Simulation summary

1. rock-salt CsH [Fm-3m]: HSE06 calculated least direct gap 3.27 eV [lab value: band gap 4.4 eV (at zero pressure)]
2. KGaSnSe4 [I222]: optB86b-vdW lattice constant a 6.476 Å, lattice constant b 8.118 Å, lattice constant c 8.131 Å
3. δ-caesium lead triiodide [Pnma, orthorhombic]: PBE0 calculated band gap 3.9 eV
4. zinc blende mercury(II) selenide: r2SCAN formation energy -0.3 eV/atom [lab value: formation enthalpy -0.224 eV/atom]
5. rock salt europium sulphide: HSE06 volume 27 Å³/atom [lab value: volume 26.58 Å³/atom (diffraction)]
6. elemental silicon: PBE0 isotropic shear modulus 69.2 GPa, isotropic Young's modulus 168 GPa, isotropic Poisson's ratio 0.216, elastic constant C11 170 GPa, elastic constant C12 63.1 GPa, elastic constant C13 63.1 GPa [lab value: shear modulus 63.7 GPa (300 K), Young's modulus 160 GPa (298 K), Poisson's ratio 0.27 (diamond, single crystal, 300 K), C11 165 GPa (cubic, single crystal, 298 K), C12 65.23 GPa (single crystal, 298 K), C13 67.4 GPa (single crystal, sample axes, axes 1 and 2 not cube axes, laser ultrasonics group velocity)]
7. antifluorite dimagnesium silicide: r2SCAN+rVV10 static dielectric constant 20 [lab value: static permittivity 18.8]
8. mullite-type PbAlO(BO3): PBE+D3 isotropic shear modulus 48.1 GPa, isotropic Young's modulus 121 GPa, isotropic Poisson's ratio 0.255, elastic constant C11 82.6 GPa, elastic constant C12 34.6 GPa, elastic constant C13 85.4 GPa
9. vanadium oxymonochloride [Pmmn, orthorhombic]: PBE spin moment of V 1.47 μB [lab value: ordered moment 1.3 μB (for V, 2 K, neutron powder diffraction)]
10. dodecacalcium hepta-aluminate [I-4, tetragonal]: HSE06 formation energy -3.1 eV/atom [lab value: Ca12Al14O33 (mayenite, I-43d): formation enthalpy -19431 kJ/mol (298 K)]
11. CsLu7Se11 [Cmce]: revPBE lattice constant a 16.270 Å, lattice constant b 14.099 Å, lattice constant c 19.879 Å [lab value: a = 15.849, b = 13.858, c = 19.509 Å (293 K, diffraction, on the paper's own axes)]
12. KEuPSe4 [P2_1/m, monoclinic]: r2SCAN0 formation energy -1.2 eV/atom
13. elemental ruthenium: vdW-DF2 volume 15 Å³/atom [lab value: volume 13.55 Å³/atom (diffraction)]
14. 2-manganese tetraphosphide, with r2SCAN cell and atomic positions: LAK calculated band gap 0.8 eV [lab value: MnP4 (monoclinic 8-layer (8L), C2/c): band gap 0.28 eV (single crystal, thermal gap, twice the resistivity activation energy, resistivity vs temperature)]
15. tetragonal scheelite bismuth vanadium tetraoxide [I4_1/a, tetragonal]: r2SCAN volume 13 Å³/atom [lab value: BiVO4 (Pbcn): volume 13.51 Å³/atom (diffraction)]
16. pyrite-type zinc disulfide: r2SCAN-L lattice constant a 5.957 Å [lab value: a = 5.954 Å]